{"compound": "CsPbCl3", "space_group": "R3m", "system": "-1% biaxial strain in the (0001) plane", "method": "DFT (PBEsol)", "computed smallest direct gap [eV]": 1.869}
{"compound": "paraelectric LiNbO3", "space_group": "R-3c", "method": "DFT (PBE)", "computed smallest direct gap [eV]": 2.673, "experiment": "LiNbO3 (R3c): smallest direct gap = 3.9 eV (single crystal, 298 K, direct transition)"}
{"compound": "tetragonal Bi1 Ca4 O1 P1", "space_group": "I4mm", "system": "biaxially strained by +0.5% in the (100) plane", "method": "HSE06@PBE", "computed smallest direct gap [eV]": 2.041}
{"compound": "Ga1 S3 Sb1", "system": "freestanding sheet", "method": "revTPSS", "computed smallest direct gap [eV]": 1.948}
{"compound": "CaCO3", "space_group": "Ama2", "system": "+2% biaxial strain in the (001) plane", "method": "HSE06@PBE", "computed smallest direct gap [eV]": 7.069}
{"compound": "rhombohedral Ga3 O7 P1", "space_group": "R3m", "method": "HSE06@PBE", "computed smallest direct gap [eV]": 4.839}
{"compound": "tetragonal ordered Zn0.5Cd0.5Te", "space_group": "P-4m2", "system": "biaxially strained by +3.6% in the (001) plane", "method": "PBE0", "computed smallest direct gap [eV]": 2.443}
{"compound": "half-Heusler LiZnP", "method": "HSE06@PBE", "computed smallest direct gap [eV]": 2.629}
{"compound": "MgHg2S2Se", "space_group": "P3m1", "method": "HSE06@PBE", "computed smallest direct gap [eV]": 0.967}
{"compound": "orthorhombic Hf2 La1 Na1 O6", "space_group": "Amm2", "method": "r2SCAN meta-GGA", "computed smallest direct gap [eV]": 4.532}
{"compound": "monoclinic ordered Hf0.8Zr0.2O2", "space_group": "C2/m", "system": "at p = 10 GPa", "method": "DFT (PBEsol)", "computed smallest direct gap [eV]": 3.743}
{"compound": "trigonal Mo2 S1 Se2 Te1", "space_group": "P3m1", "system": "biaxially strained by -1.5% in the (0001) plane", "method": "HSE06@PBE", "computed smallest direct gap [eV]": 1.831}
{"compound": "tetragonal ordered W0.75Mo0.25O3", "space_group": "I4mm", "system": "uniaxial [110] strain of -2.4%, laterally clamped", "method": "HSE06@PBE", "computed smallest direct gap [eV]": 1.999}
{"compound": "trigonal ordered MoS1.25Se0.75", "space_group": "P3m1", "method": "HSE06@PBE", "computed smallest direct gap [eV]": 1.420}
{"compound": "rutile HfO2", "method": "PBE0@PBE", "computed smallest direct gap [eV]": 6.671, "experiment": "HfO2 (phase not stated): smallest direct gap = 5.9 eV"}
{"compound": "orthorhombic B7 In1 N8", "space_group": "Cmm2", "system": "at p = 8 GPa", "method": "HSE06 hybrid DFT", "computed smallest direct gap [eV]": 3.920}
{"compound": "tetragonal ordered Si0.5Ge0.5O2", "space_group": "I41md", "system": "ε_[001] = -2%, uniaxial", "method": "HSE06@PBE", "computed smallest direct gap [eV]": 5.265}
{"compound": "trigonal Ga1 In3 S1 Se3", "space_group": "P3m1", "system": "biaxially strained by -1.2% in the (0001) plane", "method": "HSE06@PBE", "computed smallest direct gap [eV]": 1.297}
{"compound": "monoclinic Mg1 O2 Sn1", "space_group": "P21/m", "system": "+1.2% shear deformation between [001] and [010]", "method": "HSE06@PBE", "computed smallest direct gap [eV]": 3.157}
{"compound": "cubic Cl6 K1 Nb1", "space_group": "F-43m", "system": "biaxially strained by +0.8% in the (001) plane", "method": "HSE06 hybrid DFT", "computed smallest direct gap [eV]": 3.040}
{"compound": "WMoS2Te2", "space_group": "P3m1", "system": "+3% biaxial strain in the (0001) plane", "method": "HSE06@PBE", "computed smallest direct gap [eV]": 1.645}
{"compound": "Br2 Cd1", "system": "freestanding sheet", "method": "PBE0@PBE", "computed smallest direct gap [eV]": 5.089}
{"compound": "rhombohedral Ga2 In1 O6 Y1", "space_group": "R3", "method": "HSE06 hybrid DFT", "computed smallest direct gap [eV]": 4.338}
{"compound": "monoclinic Hf1 O8 Ti2 Zr1", "space_group": "C2/m", "system": "uniaxial [001] strain of -2.25%, laterally clamped", "method": "DFT (PBE)", "computed smallest direct gap [eV]": 2.217}
{"compound": "trigonal ordered Sn0.125Si0.875C", "space_group": "P3m1", "system": "+2.25% shear deformation between [11-20] and [0001]", "method": "HSE06@PBE", "computed smallest direct gap [eV]": 3.420}
{"compound": "CdZnO2", "space_group": "P3m1", "method": "DFT (PBE)", "remark": "doubtful: the gap is so narrow that the bands may be crossed or inverted", "computed smallest direct gap [eV]": 0.039}
{"compound": "AlB5N6", "space_group": "P-6m2", "method": "HSE06@PBE", "computed smallest direct gap [eV]": 4.122}
{"compound": "rhombohedral C1 Hf1", "space_group": "R3m", "system": "biaxially strained by -1.2% in the (11-20) plane", "method": "DFT (PBEsol)", "computed smallest direct gap [eV]": 0.558}
{"compound": "trigonal ordered In0.5Ga0.5P", "space_group": "P3m1", "system": "uniaxial [1-100] strain of -3%, laterally clamped", "method": "HSE06@PBE", "computed smallest direct gap [eV]": 1.322, "experiment": "unstrained In0.5Ga0.5P (alloy, F-43m): band gap = 1.9 eV (295 K)"}
{"compound": "rhombohedral ordered Mg0.2Zn0.8S", "space_group": "R3m", "system": "(0001) biaxial strain, ε_∥ = +3%, ε_⊥ = 0", "method": "PBE0", "computed smallest direct gap [eV]": 3.698}
{"compound": "tetragonal Hf1 O8 Si2 Sn1", "space_group": "I-4m2", "method": "PBE0@PBE", "computed smallest direct gap [eV]": 5.521}
{"compound": "zinc-blende MgSe", "space_group": "F-43m", "method": "HSE06 hybrid DFT", "computed smallest direct gap [eV]": 3.649, "experiment": "band gap = 4.05 eV (zinc blende, 300 K)"}